RhUSi [No. 62]; r²SCAN; net magnetic moment 0.00 μB/atom; vs lab value: saturation moment per atom = 0.1903 μB (single crystal, 2 K, SQUID magnetometry)
Zn₃Na₂KSb₃ [No. 155]; HSEsol; net magnetic moment 0.00 μB/atom
AlGaEuS₄ [No. 40]; r²SCAN (remark: the magnetic order is undecided); net magnetic moment 1.00 μB/atom
TlInThF6 [Pm]; HSE; net magnetic moment 0.00 μB/atom